Calculated properties

GeSiN2O (space group Cm), ε_biax = -3.6% in the (001) plane, all other strains zero | AM05 | strain energy per atom: 32.77 meV atom⁻¹ | average in-plane stress (tensile positive): -11.47 GPa
L11 CuPt (space group R-3m) | LAK | V/N: 14.3 Å³/atom
Co3Ni3Cd2N2 (space group Pmmm), +4.5% uniaxial strain along [100] | PET-OMat-S (machine-learned potential) | V/N: 11.7 Å³/atom
WMo3Se8 (space group P-6m2), shear strain of +3% between the [0001] and [11-20] directions | GFN1-xTB (tight binding) | strain energy per atom: 0.414 meV atom⁻¹ | τ_shear: 0.210 GPa
α-quartz SiO2 (space group P3121), +2% uniaxial strain along [0001] | SevenNet-l3i5 (machine-learned potential) | V/N: 13.6 Å³/atom [expt.: unstrained SiO2 (P3121): volume 12.56 Å³/atom (diffraction)]
vacancy-ordered double perovskite Cs2SnCl6, ε = +2.4% along [001], all other strain components zero | PBEsol (remark: without LO-TO splitting) | top zone-centre optical mode: 293 cm-1 [expt.: unstrained Cs2SnCl6 (vacancy-ordered double perovskite, Fm-3m): highest zone-centre phonon 308 cm⁻¹ (powder, Raman spectroscopy)]
ferroelectric LiTaO3 (space group R3c) | PBE (remark: doubtful) | electron effective mass m*: 1.01 m_e
CdIn2SiO6 (space group P-6m2) | PBEsol | calculated E_gap: 0.00 eV
La4B2N5 (space group C2/m), uniaxial [100] strain of +0.8% | PBEsol | length of lattice vector a: 12.64 Å | unit-cell parameter b: 3.633 Å | unit cell dimension c: 9.121 Å | theoretical density: 6.680 g/cc | mean nearest-neighbour (NN) spacing: 1.947 Å | shortest center-to-vertex distance in the La coordination polyhedron: 2.445 Å
Sr2ZrNbO6 (space group P4/mmm) | r2SCAN | V/N: 13.7 Å³/atom
In5Ga2SbAs6 (space group R3m) | GFN1-xTB (tight binding) (remark: without LO-TO splitting) | top zone-centre optical mode: 252 cm-1
HfZr4V2N7 (space group Cm), -1% equibiaxial strain in (001) | PBEsol | V/N: 10.7 Å³/atom